BiInSTe2, sheet by PBE → computed E$_{g}$ 0.58 eV
LaCu2InO4 [C2/m], -2% biaxial strain in the (001) plane by HSE03 → computed E$_{g}$ 2.20 eV
elpasolite Cs2NaBiF6 [Fm-3m] by PBE0@PBE → computed E$_{g}$ 7.22 eV
Ga$_{4}$Te$_{2}$SeS [Cm] by HSE06@PBE → computed E$_{g}$ 1.06 eV
alpha-molybdenum trioxide [Pnma], +3.6% shear strain between [010] and [100] by PBE0@PBE → computed E$_{g}$ 4.03 eV; vs experimental value: unstrained MoO3 (orthorhombic layer structure, Pbnm, Pnma): band gap = 3.05 eV (298 K)
Mo$_{4}$Se$_{5}$Te$_{3}$ [P3m1] by SCAN → computed E$_{g}$ 0.49 eV
Ba$_{2}$PbSn$_{3}$O$_{9}$ [P4/mmm] by HSE06 → computed E$_{g}$ 2.24 eV
AgAl$_{3}$ [Cmmm] by r²SCAN → computed E$_{g}$ 0.00 eV
InSc$_{3}$N$_{4}$ [P$\bar{6}$m2], +1.5% shear strain between [11-20] and [0001] by HSE06+D3(BJ)-ATM → computed E$_{g}$ 2.18 eV
Ti (titanium) [Fm$\bar{3}$m], -1.5% biaxial strain in the (110) plane by LAK → computed E$_{g}$ 0.00 eV; vs experimental value: unstrained Ti (P63/mmc): band gap = 0 eV (a metal, no gap)
HfZrCrN$_{3}$ [Imm2] by PBE (remark: doubtful) → computed E$_{g}$ 0.00 eV
Ga$_{3}$AlN$_{4}$ [Pmc2$_{1}$], +3% uniaxial strain along [100], other dimensions held by PBE → computed E$_{g}$ 2.02 eV; vs experimental value: Al0.25Ga0.75N (alloy, amorphous): optical gap = 4.1 eV (film, from transmission cutoff near 300 nm, UV-visible transmission)
BaGa$_{5}$ [P6/mmm] by PBE → computed E$_{g}$ 0.00 eV
In$_{3}$BP$_{4}$ [P$\bar{4}$3m] by HSE06@PBE → computed E$_{g}$ 1.07 eV
Cu2Mn2AsPb [P4mm] by r²SCAN → computed E$_{g}$ 0.00 eV
Ge$_{2}$SSe [P4/mmm] by LDA → computed E$_{g}$ 0.00 eV; vs experimental value: Ge2SSe (alloy, Pnma): band gap = 1.28 eV (optical absorption)
BaSrZr2O6 [Cmcm], -0.8% biaxial strain in the (001) plane by HSE06@PBE → computed E$_{g}$ 5.24 eV
LaYTa$_{2}$O$_{8}$ [P2] by PBE0 → computed E$_{g}$ 6.26 eV
Ta$_{2}$S$_{5}$ [P2/m], at 3 GPa by r²SCAN → computed E$_{g}$ 0.00 eV
YAlO$_{3}$ (yttrium orthoaluminate) [R$\bar{3}$c], -2% biaxial strain in the (0001) plane by WC → computed E$_{g}$ 5.05 eV
L10 VIr, +0.75% biaxial strain in the (001) plane by WC → computed E$_{g}$ 0.00 eV
TiSiO$_{4}$ (titanium orthosilicate) [Cmmm], +1% uniaxial strain along [001] by PBEsol → computed E$_{g}$ 1.07 eV
rhombohedral chromium tribromide, -1% uniaxial strain along [1-100] by WC → computed E$_{g}$ 1.28 eV; vs experimental value: unstrained CrBr3 (R-3): optical gap = 1.68 eV (4.2 K, optical absorption)
PtCo$_{2}$NiSi$_{8}$ [P4/mmm], at 4 GPa by PBE → computed E$_{g}$ 0.00 eV
B2 potassium bromide, at 2 GPa by GW (G₀W₀@PBE) → computed E$_{g}$ 6.81 eV; vs experimental value: KBr (rock salt, Fm-3m) at ambient pressure: band gap = 7.4 eV (mostly low-temperature values)
SrSnBi2 [I4/mmm], -0.8% uniaxial strain along [110] by PBEsol → computed E$_{g}$ 0.00 eV
GeSc$_{4}$Te$_{7}$ [P$\bar{3}$m1] by PBE → computed E$_{g}$ 0.42 eV
In2AlP2As [Imm2], -3% uniaxial strain along [010] by HSE06@PBE → computed E$_{g}$ 1.72 eV
HfSnSSe$_{3}$ [P3m1], -1.5% biaxial strain in the (0001) plane by HSE06@PBE → computed E$_{g}$ 1.03 eV
In$_{4}$GaAl$_{3}$N$_{8}$ [P3m1] by BLYP → computed E$_{g}$ 0.75 eV
CaF2-type PtGa$_{2}$, +1.6% biaxial strain in the (001) plane, other dimensions held by PBE → computed E$_{g}$ 0.00 eV; vs experimental value: unstrained PtGa2 (CaF2 type, Fm-3m): band gap = 0 eV (a metal, no gap)
Cd3HgS4 [P3m1], +2% uniaxial strain along [11-20], other dimensions held by PBEsol → computed E$_{g}$ 0.45 eV